Computed values

formula & symmetry & system & method & remark & result & expt. \\
\hline
Co6CuAg2Al6 & Fmmm & - & BEEF-vdW & doubtful: it includes the strain energy of another functional's geometry & ΔHf -0.18 eV atom⁻¹ & - \\
trigonal F6 Ga1 Ni1 Tl1 & P312 & neutral Tl self-interstitial (Tlᵢ), supercell of 27 atoms & DFT-PBEsol & - & total spin magnetic moment of the cell 5 μ_B; largest single-site spin moment (m_max) 1.511 μ_B & - \\
hexagonal Al1 Pt1 Zn2 & P6₃/mmc & Sn-for-Al substitution (Sn_Al), 1 out of 8 & PET-MAD-S 1.6 (machine-learned potential) & - & energy of substitution 1.35 eV & - \\
S1 Se1 W1 & - & Sb-for-W substitution (Sb_W) (next to 4 S and 2 Se) in a sheet, doped with 25% antimony & r2SCAN+SOC & - & WF 5.30 eV & - \\
CmPd₃ & - & (111) thin film, ~7 Å thick, outermost Cm replaced by Pb & HISS & - & spin polarisation near the Fermi level 6.55 %; largest single-site spin moment (m_max) 6.786 μ_B & - \\
monoclinic Ag2 Cd1 Se4 Sn1 & Pm & Zn-for-Cd substitution (Zn_Cd), 1 out of 4 & DFT-PBEsol & - & calculated HOMO-LUMO gap 0.000 eV & - \\
monoclinic Nb3 Ti3 Zr1(100) surface & P2₁/m & 13.3 Å thick & DFT-PBEsol & - & DOS within ~0.2 eV of EF 1.347 states/eV per atom & - \\
AgCdHgAlS4 & Ama2 & - & TASK & - & calculated bandgap 2.00 eV & - \\
MnAl & Pm-3m & Hf substituting for Mn, 1 in 16 & DFT-PBEsol & - & energy of substitution 0.84 eV & - \\
monoclinic Cs3 K4 S4 Tl1 & Pm & - & DFT-r2SCAN & - & volume per atom 34.1 Å³ per atom & - \\
tetragonal Ge1 La2 Ni4 Sb3 & P4̄m2 & As-for-Sb substitution (As_Sb) (4-fold site), 1 out of 12 & DFT (LDA) & doubtful: it includes the strain energy of another functional's geometry & energy of substitution -0.67 eV & - \\
tetragonal Bi1 Mg8(100) surface & I4/mmm & 19.4 Å thick & MS-PBEl & doubtful: it includes the strain energy of another functional's geometry & surface energy per unit area 0.71 J/m^2 & - \\
Co & - & (0001) film, about 10 Å thick & PBEsol+SOC & - & magnetic moment per atom 1.59 Bohr magnetons per atom & - \\
hexagonal Ga2 Gd1 & P6/mmm & - & PET-OMat-S (machine-learned potential) & - & volume per atom 21.6 Å³ per atom & volume 21.30 Å³/atom (diffraction) \\
tetragonal Al2 Ge1 Se1(110) surface & I4̄2d & 8.1 Å thick & DFT-r2SCAN & - & ionization energy 5.20 eV & - \\
orthorhombic Mo6 Nb1 Ta1 Ti1(010) surface & Fmm2 & 13.3 Å thick & DFT-r2SCAN & - & mean distance to the closest neighbouring atom 2.671 angstrom; slab thickness between the outermost nuclei 11.06 angstrom; shortest nearest-neighbor distance 2.664 angstrom & - \\
tetragonal La2 Pt3 Si4 V1 & P4̄m2 & neutral Pt self-interstitial (Ptᵢ), 30-atom cell, μi = μi(pure element) & DFT-r2SCAN & doubtful & E_f 1.86 eV & - \\
rhombohedral Al5 Co1 Cu1 & R3m & - & MACE-MPA-0 (machine-learned potential) & - & modulus of rigidity (Hill average) 36.18 GPa; VRH-averaged elastic modulus E 96.49 GPa; elastic stiffness constant C11 132.4 GPa; elastic stiffness constant C12 75.17 GPa; elastic stiffness constant C13 68.25 GPa; elastic stiffness constant C33 189.0 GPa & - \\
triclinic Sb2 Se4 V1 & P1̄ & Ti-for-vanadium substitution (Ti_V) (site 1 of 2), 1 out of 4 & vdW-DF-C09 & doubtful: it includes the strain energy of another functional's geometry & energy of substitution -0.75 eV & - \\
tetragonal Mg2 Sr1 Y1(110) surface & P4/mmm & 13.9 Å thick & r2SCAN+SOC & - & surface energy per unit area 0.75 J/m^2 & - \\
tetragonal Ga4 Pd3 Y1 & P4/mmm & Si-for-Ga substitution (Si_Ga), 1 out of 16 & SG4 & doubtful: it includes the strain energy of another functional's geometry & energy of substitution -0.10 eV & - \\
cubic Au1 Ni4 Tb1 & F4̄3m & - & PBEsol+DMFT & - & maximum PM-phase persistent d-shell moment 0.187 μ_B; max. d-shell μ_inst 1.015 μ_B & - \\
CrWCN & P3m1 & (11-20) surface, 4.2 Å film & optB86b-vdW & - & calculated bandgap 0.00 eV & - \\
tetragonal Pt9 V2 Zn1 & P4/mmm & neutral Pt-site vacancy (v_Pt) (site 1 of 4), supercell of 48 atoms & r2SCAN+D3(BJ)-ATM & - & DOS within ~0.4 eV of EF 0.772 states/eV per atom; spin polarisation near the Fermi level 37.65 %; total spin magnetic moment of the cell 7.292 μ_B; largest single-site spin moment (m_max) 1.347 μ_B & - \\